Calculations on Hg7SeTe6 (Cm) with r2SCAN yield a unit-cell edge length a of 7.985 Å, a unit cell dimension b of 4.608 Å and a lattice constant c of 26.49 Å.
With PET-OMAD-S (machine-learned potential), we obtain for a neutral native Te interstitial (Teᵢ) in La₃Bi₂Te (#71) (30-atom host supercell, chemical potentials taken from the elemental phases) a formation enthalpy of 0.6 eV.
With r2SCAN, we obtain for a substitutional Sn impurity at the Hf site (Sn_Hf) in NaCl-type HfC (substituted fraction x = 1/16) a unit-cell edge length a of 4.642 Å, an average nearest-neighbor distance at the 6-coordinate dopant site of 2.358 Å and a relative change in mean atomic volume of 0.484 %.
Calculations on a substitutional In impurity at the Si site (In_Si) in VCrIrSi (#216) (doped with 25% indium) with r2SCAN yield a unit-cell edge length a of 5.931 Å, an average nearest-neighbor distance at the 8-coordinate dopant site of 2.636 Å and a relative change in mean atomic volume of 4.469 %.
With r2SCAN, we obtain for a two-dimensional (2D) nanosheet of Hf₅S₈Se₂ an ionization potential (IP) of 6.4 eV.
Calculations on a neutral vacancy on the Ba sublattice (V_Ba) (site 2 of 3) in Ba₇BiSb₂O₂ (#139) (24-atom host supercell, chemical potentials taken from the elemental phases) with PET-OMat-S (machine-learned potential) yield a formation enthalpy of 1.4 eV.
Calculations on a substitutional Cd impurity at the Mg site (Cd_Mg) in Mg₄Co (#87) (substituted fraction x = 1/20) with HSE06 yield a near-Fermi-level density of states (DOS, window half-width ≈ 0.4 eV) of 0.252 states/eV per atom.
Calculations on a neutral Sn-on-Zn antisite (Sn_Zn) in BaCaZn₂Sn₂ (#164) (24 atoms per supercell) with r2SCAN yield a near-Fermi-level density of states (DOS, window half-width ≈ 0.4 eV) of 0.225 states/eV per atom.
With LDA, we obtain for the Sc₃AgAl₃Ge₂(10-10) surface (#189) (film thickness 11.7 Å) a theoretical E_g of 0.0 eV.
Calculations on the (100) surface of SrPt2SnAs (P21/m) (9.1 Å film) with HSE06 yield a theoretical E_g of 0.0 eV.
Calculations on the (11-20) surface of Nb3VN4 (P3m1) (6.2 Å film) with HSE12+SOC (remark: doubtful: it includes the strain energy of another functional's geometry) yield a surface formation energy of 1.2 J/m^2.
Calculations on a neutral vacancy on the Ba sublattice (V_Ba) (next to 11 Ba and 1 La) in Ba₈La (#139) (27 atoms per supercell) with WC yield a near-Fermi-level density of states (DOS, window half-width ≈ 0.4 eV) of 1.453 states/eV per atom.
With r2SCAN, we obtain for CuAg₃Zn₂Ge₂Se₈ (#5) a ΔH_mix relative to Ag₂ZnGeSe₄ (I-42m) and Cu₂ZnGeSe₄ (I-42m) of 9.118 meV per atom.
With PBEsol, we obtain for the (100) surface of Y2ScGe2 (P4/mbm) (14.5 Å film) a near-Fermi-level density of states (DOS, window half-width ≈ 0.2 eV) of 0.849 states/eV per atom.
Calculations on a neutral Cl-on-Se antisite (Cl_Se) in C₃Se₂Cl₄ (#11) (36 atoms per supercell) with HSE06+D3(BJ) yield a theoretical largest gap near E_F of 1.350 eV, a theoretical energy of the lowest unoccupied state relative to the highest occupied state of 1.043 eV, a total spin magnetic moment of the cell of 1 μB and a max. atomic spin moment m_s of 0.211 μB.
Calculations on a two-dimensional (2D) nanosheet of Cu₂ZrS₃ with r²SCAN+D3(BJ) yield an electron affinity χ of 4.6 eV.
With r2SCAN, we obtain for Ga substituting for Si in Cu2ZnSiSe2Te2 (Fmm2) (1 in 4) a unit-cell edge length a of 7.988 Å, a unit cell dimension b of 8.249 Å, a lattice constant c of 11.62 Å, an average nearest-neighbor distance at the 4-coordinate dopant site of 2.518 Å and a relative change in mean atomic volume of 0.468 %.
Calculations on a substitutional Hf impurity at the Ta site (Hf_Ta) (13-fold site) in Ta₃Mn (#123) (substituted fraction x = 1/24) with PET-OMat-S (machine-learned potential) yield a substitutional energy of 0.2 eV.
Calculations on PtSbAs (P213) with PBEsol yield a reflectance R at λ = 589 nm of 56.35 %, a refractive index at a wavelength of 589 nm of 5.471, an optical extinction coefficient at a wavelength of 589 nm of 2.875, a refractive index at a wavelength of 193 nm of 1.409 and an optical extinction coefficient at a wavelength of 193 nm of 2.397.
Calculations on a substitutional Lu impurity at the Y site (Lu_Y) in Mg₃La₄Y (#123) (substituted fraction x = 1/4) with PBEsol yield a near-Fermi-level density of states (DOS, window half-width ≈ 0.4 eV) of 1.175 states/eV per atom.
With r2SCAN, we obtain for the (010) surface of LiVTiSe4 (Cm) (8.7 Å film) (remark: doubtful) a net magnetization of 0.2 μB/atom.
Calculations on the Ga₃Bi(0001) surface (#194) (film thickness 6.9 Å) with r2SCAN yield a surface formation energy of 0.4 J/m^2.
With BEEF-vdW, we obtain for a neutral N vacancy (next to 2 Cr and 4 Ti) in Ti4CrCN4 (C2/m) (30-atom cell) (remark: not the ground state) a near-Fermi-level density of states (DOS, window half-width ≈ 0.4 eV) of 0.429 states/eV per atom, a degree of spin polarisation around E_F of 3.56 %, a total spin magnetic moment of the cell of 4.968 μB and a max. atomic spin moment m_s of 2.157 μB.
With r2SCAN, we obtain for a (100) surface slab of Sr₂Ni₃ (thickness ≈ 8 Å, Ca substituted for the outermost Sr) (remark: doubtful: the cells may be in different spin or electronic states, so their differences needn't come from the stated change) a WF of 3.0 eV.
Calculations on MnCo3Al2 (P-3m1) with r2SCAN yield a near-Fermi-level density of states (DOS, window half-width ≈ 0.4 eV) of 0.544 states/eV per atom, a degree of spin polarisation around E_F of 33.93 % and a max. atomic spin moment m_s of 3.150 μB.
With r²SCAN+D3(BJ), we obtain for a substitutional Mo impurity at the vanadium site (Mo_V) in a sheet of VSe₅ (substituted fraction x = 1/6) a degree of spin polarisation around E_F of 24.72 %, a total spin magnetic moment of the cell of 5.883 μB and a max. atomic spin moment m_s of 1.314 μB.
Calculations on K2SrCd2O4 (C2/m) with LDA (remark: doubtful: it includes the strain energy of another functional's geometry) yield a formation energy of -1.8 eV per atom.
Calculations on MnFe9CoPt (P4mm) with PBEsol yield a near-Fermi-level density of states (DOS, window half-width ≈ 0.4 eV) of 1.014 states/eV per atom, a degree of spin polarisation around E_F of 4.78 % and a max. atomic spin moment m_s of 2.679 μB.
With LDA, we obtain for B19′ NiTi a mean atomic volume of 13 Å3/atom. In experiments on NiTi (P21/m), the volume is 13.69 Å³/atom (diffraction).
With PBEsol, we obtain for a neutral vacancy on the Au sublattice (V_Au) (site 4 of 4) in Au₃CuSn₄ (#164) (48 atoms per supercell) a near-Fermi-level density of states (DOS, window half-width ≈ 0.4 eV) of 0.363 states/eV per atom.
Calculations on a neutral vacancy on the Mo sublattice (V_Mo) (next to 6 As, 3 Mo and 2 Nb) in NbMo₃As₆ (#8) (30-atom host supercell, chemical potentials taken from the elemental phases) with PBEsol yield a formation enthalpy of 2.5 eV.
With r²SCAN+rVV10, we obtain for a substitutional S impurity at the F site (S_F) in Cs₂NaAlF₆ (#225) (substituted fraction x = 1/24) a total spin magnetic moment of the cell of 1 μB and a max. atomic spin moment m_s of 0.625 μB.